Q: What does DFT-LDA give for CsSrBi in P4/nmm (at 3 GPa)?
A: The V/N is 40.2 Å³ per atom.

Q: What does rev-vdW-DF2 give for MgSnZn₂O₄ in Imm2?
A: The V/N is 16.5 Å³ per atom.

Task: estimate the EAM (force field) result for CoPt₇ in I4/mmm.
Answer: V/N 14.5 Å³ per atom

Q: What does hybrid DFT (HSE06) give for AuPt₅ in C2/m (pressure: 16 GPa)?
A: The V/N is 14.7 Å³ per atom.

Task: estimate the r2SCAN+D4 result for La₃Mg₄Lu in P4/mmm (+2.25% (001) biaxial strain).
Answer: V/N 30.1 Å³ per atom

Q: What does r2SCAN+SOC give for CaPdPtGe₂ in I4̄m2?
A: The V/N is 18.8 Å³ per atom.

Q: What does DFT-LDA give for Se in C2/m?
A: The V/N is 22.5 Å³ per atom.
In the lab, Se (P21/c) shows a volume of 30.28 Å³/atom (diffraction).

Task: estimate the r2SCAN+D4 result for C₁₈H₁₀Cl₂O₂S₂ in P1̄.
Answer: V/N 11.1 Å³ per atom
When it is measured, the volume is 11.20 Å³/atom (130 K, diffraction).

Q: What does SevenNet-l3i5 (machine-learned potential) give for Nb5W4Ta in P4/mmm?
A: The V/N is 17.3 Å³ per atom.

Q: What does r2SCAN+rVV10 give for GaBiS in R3̄m?
A: The V/N is 24.1 Å³ per atom.

Task: estimate the SevenNet-0 (machine-learned potential) result for Cs₂IrCl₂Br₄ in I4/mmm.
Answer: V/N 35.8 Å³ per atom

Task: estimate the rev-vdW-DF2 result for NiN₄H₆O₄ in C2/m (pressure: 4 GPa).
Answer: V/N 7.8 Å³ per atom

Task: estimate the DFT (r2SCAN) result for MoSTe in Imma.
Answer: V/N 20.7 Å³ per atom

Q: What does PET-OMAD-S+D3(BJ) (machine-learned potential) give for Hg₇Se₅Te₂ in R3m (+0.75% (0001) biaxial strain)?
A: The V/N is 29.6 Å³ per atom.

Task: estimate the PET-OMat-S+D3(BJ) (machine-learned potential) result for NaBe2Zn2P3 in R3m (R3m order with 67% unlike pairs).
Answer: V/N 15.9 Å³ per atom

Task: estimate the DFT (PBEsol) result for lead tetroxide (Pb₃O₄) in Pbam (pressure: 9 GPa).
Answer: V/N 14.7 Å³ per atom
In the lab, Pb3O4 (P42/mbc) at ambient pressure shows a volume of 18.20 Å³/atom (293 K, diffraction).